Computed values

According to r2SCAN+SOC, the Cd_Au defect in tetragonal Sr2AuGa4Ge3 (P-4m2) (1 in 4) has a density of states within about 0.4 eV of the Fermi level of 0.287 states/eV per atom.
At the DFT-r2SCAN level, the Sb_P defect (site 1 of 2) in orthorhombic zinc diphosphide (Pna21) (1 in 16) shows a lattice constant a of 9.280 Å, a lattice constant b of 5.171 Å, a lattice constant c of 5.068 Å, a mean distance from the doped site to its 4 nearest neighbours of 2.525 Å and a change in volume per atom of 3.026 %.
According to DFT-r2SCAN, orthorhombic Cd5SSe4 (Immm) has a volume of 22.5 Å³/atom.
At the DFT-HSE06 level, monoclinic Cs2ZnSnTe3Se (Cm) shows a shear modulus (Hill average) of 8.50 GPa, a Young's modulus (Hill average) of 21.58 GPa, an energy of mixing from Cs2ZnSnTe4 and Cs2ZnSnSe4 in the I-42m structure of 6.954 meV/atom, a Poisson's ratio (Hill average) of 0.269, a longitudinal speed of sound in a polycrystal of 2.330 km/s and a transverse speed of sound in a polycrystal of 1.309 km/s.
According to DFT-HSE06, the trigonal Sr2NiCu3Si2 (11-20) surface (P3m1) (10.2 Å film) has a theoretical band gap of 0.00 eV.
At the DFT-HSE06 level, monoclinic BaZrSn2O7 (C2) shows a theoretical band gap of 4.15 eV.
According to DFT-r2SCAN, the (101) surface of ThCr2Si2-type BaRu2As2 (I4/mmm) (7.8 Å film) has a mean distance to the nearest neighbour of 2.604 Å, a distance between the film's outermost nuclei of 6.686 Å and a shortest distance between two atoms of 2.373 Å.
At the DFT-HSE06 level, the perovskite-type cadmium metagermanate (001) surface (10.5 Å film) shows a theoretical smallest direct gap of 2.760 eV.
According to PET-OMAD-S (machine-learned potential), a neutral As vacancy (next to 6 Rh and 3 Ti) in TiRhAs (P31m) (27-atom cell, from the pure elements) has a formation energy of 1.57 eV.
At the AM05 level, a neutral V-on-Ru antisite (site 1 of 2) in VWRu6 (P-6m2) (24-atom cell, from the pure elements) (remark: doubtful: it includes the strain energy of another functional's geometry) shows a formation energy of -0.11 eV.
According to TASK, the monoclinic aluminum niobate (001) surface (P2/c) (4.9 Å film) has an ionization energy of 7.02 eV.
According to DFT-HSE06, the tetragonal Cd4SnS5 (100) surface (I4/mmm) (7.7 Å film) (remark: doubtful: it includes the strain energy of another functional's geometry) has a surface energy of 0.39 J/m2.
According to DFT (LDA), ZrCoSi3 (Cmmm) has a density of states within about 0.4 eV of the Fermi level of 0.330 states/eV per atom.
According to DFT-HSE06, orthorhombic TiRuTaVO8 (Imm2) (remark: doubtful) has a net magnetic moment of 0.00 μB/atom.
According to DFT-HSE06, the Cd_Li defect in ferroelectric lithium tantalate (1 in 8) has a theoretical widest gap near the Fermi level of 4.809 eV and a theoretical gap between filled and empty levels of 0.000 eV. As measured, undoped LiTaO3 (R3c) has a band gap of 4.8 eV (powder, UV-vis diffuse reflectance).
According to DFT-r2SCAN, a neutral Ge vacancy (next to 1 Si and 3 Sn) in Si8Ge3Sn5 (P1) (32-atom cell) has a theoretical gap between filled and empty levels of 0.000 eV.
At the DFT-PBEsol level, orthorhombic MnFe2Co (Pmm2) shows a density of states within about 0.2 eV of the Fermi level of 1.093 states/eV per atom, a spin polarisation near the Fermi level of 28.77 %, a shear modulus (Hill average) of 106.7 GPa, a Young's modulus (Hill average) of 275.7 GPa, a largest spin moment on one atom of 2.363 μB and a Poisson's ratio (Hill average) of 0.291.
According to DFT-PBEsol, rhombohedral Nb6Cu7 (R-3m) (remark: without LO-TO splitting) has a highest zone-center phonon frequency of 316 cm-1.
According to DFT-HSE06, monoclinic nickel tungstate (P2/c) (remark: not the ground state) has a theoretical widest gap near the Fermi level of 3.611 eV, a theoretical gap between filled and empty levels of 3.611 eV and a largest spin moment on one atom of 1.757 μB. When NiWO4 (P2/c) is measured, the band gap is 2.97 eV (wolframite) and the ordered moment is 2.25 μB (for Ni, by neutron diffraction, on a single crystal).
At the SevenNet-0 (machine-learned potential) level, In2Ga2N3As (P3m1) shows a bulk modulus of 78 GPa.
According to DFT-r2SCAN, the neutral Va_F defect in triclinic FeVP2O8F2 (P-1) (28-atom cell) has a mean outward shift of the defect site's first shell of neighbours of 0.260 Å and a largest shift of a host atom of 0.275 Å.
At the BEEF-vdW level, La5NO2Se2S2 (C2/m) (remark: doubtful: it includes the strain energy of another functional's geometry) shows an energy of mixing from La5NO2S4 and La5NO2Se4 in the C2/m structure of -2.304 meV/atom.
At the DFT-PBEsol level, the monoclinic Fe3Pt4Ni2 (100) surface (C2/m) (11.8 Å film) (remark: doubtful: the result may have an error that comes from the set-up or the analysis) shows a largest spin moment on one atom of 3.064 μB.
According to DFT-PBEsol, the neutral Sn_Bi defect in monoclinic Sn2BiSbSe5 (Cm) (36-atom cell, from the pure elements) has a formation energy of -0.16 eV.
At the DFT-PBEsol level, rhombohedral PtPdSi4 (R-3m) shows a density of states within about 0.2 eV of the Fermi level of 0.336 states/eV per atom.
At the PBEsol+SOC level, the (110) surface of MoFe4 (I4/m) (4.5 Å film) (remark: doubtful) shows a work function of 4.23 eV.
According to DFT-PBEsol, the orthorhombic Ru3CuAl8 (010) surface (Immm) (12.5 Å film) has a surface energy of 1.73 J/m2.
According to DFT-HSE06, the (110) surface of VIrCuGa (F-43m) (6.3 Å film) has a theoretical band gap of 0.00 eV.
At the DFT-PBEsol level, the monoclinic Mg4Y3Cu2 (001) surface (C2/m) (7.6 Å film) shows a work function of 3.24 eV.
According to rev-vdW-DF2, the Zr_Hf defect in orthorhombic Ca2HfO4 (Pbam) (1 in 4) (remark: doubtful: it includes the strain energy of another functional's geometry) has a substitution energy of 0.37 eV.
According to r2SCAN+D3(BJ)-ATM, the neutral V_In defect (next to 4 Se) in tetragonal CuIn5S4Se4 (P-42m) (28-atom cell, from the pure elements) has a formation energy of 3.56 eV.
According to DFT-r2SCAN, the neutral Co_Al defect in cubic Co2AlSi (Fm-3m) (32-atom cell) has a density of states within about 0.4 eV of the Fermi level of 0.283 states/eV per atom, a spin polarisation near the Fermi level of 36.85 %, a net spin moment of the cell of 14 μB and a largest spin moment on one atom of 2.209 μB.